DFT results

In experiments on Nb2O7Sn2 (Fd-3m), the band gap is 2.3 eV (powder, diffuse reflectance absorption edge). According to hybrid DFT (HSE06), Nb2O7Sn2 in C2/m has a theoretical smallest valence-to-conduction band separation at the same k-point of 2.74 eV and a theoretical Eg (with SOC) of 2.52 eV.
At the DFT (r2SCAN) level, CaCdHf2O6 in R-3 shows a magnetization M of 0.0 μ_B/atom.
According to r²SCAN+rVV10, the GaSb(110) [F-43m]/Ba4Ta2O9(0001) [P6_3/m] interface, fit 2 has an interfacial work of separation of 0.451 J m-2, a minimum interfacial distance of 2.03 Å and an interface dipole potential step ΔV of 2.16 eV.
At the r²SCAN+rVV10 level, the Ag3Sn(100) [Pmmn]/CaNb2O6(100) [Pbcn] interface shows a minimum interfacial distance of 2.36 Å and an interface dipole potential step ΔV of 3.22 eV.
At the r²SCAN+rVV10 with HSE06 band edges level, the LiOH(001) [P4/nmm]/HfO2(100) [Pca2_1] heterojunction shows a valence band offset Ev(LiOH) − Ev(HfO2) of -0.102 eV and a conduction band offset Ec(LiOH) − Ec(HfO2) of 0.0440 eV.
According to r²SCAN+rVV10, the LaCu2(0001) [P6/mmm]/SrO(100) [Fm-3m] interface (remark: this method failed a lab check: work of separation) has an interfacial work of separation of 1.07 J m-2.
At the r²SCAN+rVV10 with HSE06 band edges level, the HfZrO4(001) [P2_1] [ferroelectric hafnia (100)]/SrSi6N8(010) [Imm2] heterojunction shows a valence band offset Ev(HfZrO4) − Ev(SrSi6N8) of -2.03 eV and a conduction band offset Ec(HfZrO4) − Ec(SrSi6N8) of -0.756 eV.
According to r²SCAN+rVV10, the MgTe(11-20) [P6_3mc]/Sr2Ge(001) [Pnma] interface has an interfacial work of separation of 0.836 J m-2, a minimum interfacial distance of 2.56 Å and an interface dipole potential step ΔV of 0.986 eV.
At the DFT (r2SCAN) level, NbTa on an amorphous HfSiO4 substrate (remark: a learned potential made the glass; this method failed a lab check: effective work function on HfO₂) shows an effective gate work function φm,eff of 4.13 eV.
According to r²SCAN+rVV10 with HSE06 band edges, the KZnF3(110) [Pm-3m]/ZnF2(100) [P4_2/mnm] heterojunction has a valence band offset Ev(KZnF3) − Ev(ZnF2) of 0.496 eV and a conduction band offset Ec(KZnF3) − Ec(ZnF2) of 0.721 eV.
At the r²SCAN+rVV10 level, P3121 GeO2(10-10) on Pnna BiNbO4(010) shows an interfacial work of separation of 0.877 J m-2, a minimum interfacial distance of 1.76 Å and an interface dipole potential step ΔV of 1.86 eV.
At the r²SCAN+rVV10 level, the AuSn(10-10) [P6_3/mmc]/BaSnO3(110) [Pm-3m] interface, fit 2 (remark: this method failed a lab check: work of separation) shows an interfacial work of separation of 1.13 J m-2.
At the r²SCAN+rVV10 level, the Pb(111)/Ca-terminated CaSnO3(010) interface (remark: this method failed a lab check: a work of adhesion's change between two substrates) shows an interfacial work of separation of 0.580 J m-2, a work of adhesion (capped at twice the metal surface energy) of 0.578 J m-2 and a Young's contact angle of 76.1 degrees.
According to r²SCAN with HSE06 band edges, Mg3Pt on an amorphous Al2O3 substrate (remark: a learned potential made the glass; doubtful) has a p-type Schottky barrier height of 4.93 eV.
At the r²SCAN+rVV10 with HSE06 band edges level, the Xe(110) [Fm-3m]/KDyS2(10-14) [R-3m] heterojunction (remark: 4f levels left out) shows a valence band offset Ev(Xe) − Ev(KDyS2) of -2.81 eV and a conduction band offset Ec(Xe) − Ec(KDyS2) of 0.999 eV.
According to r²SCAN+rVV10, the Ir(111) [Fm-3m]/TiO2(101) [P4_2/mnm] interface (remark: this method failed a lab check: work of separation) has an interfacial work of separation of 1.79 J m-2.